Crystal, Symmetry, experimental value, Method, Result
Co12 Pt17, "I-43m, #217", -, "phonons alone in PBEsol, with the spins held in order, at 300 K", phonon-limited mean free path of electrons at 300 K 12.0 nm; phonon-limited resistivity at 300 K 27.85 μΩ cm
Al2 O3, "Cmc21, #36", Al2 O3 (R-3c): band gap = 8.8 eV, HSE06, computed band gap 6.06 eV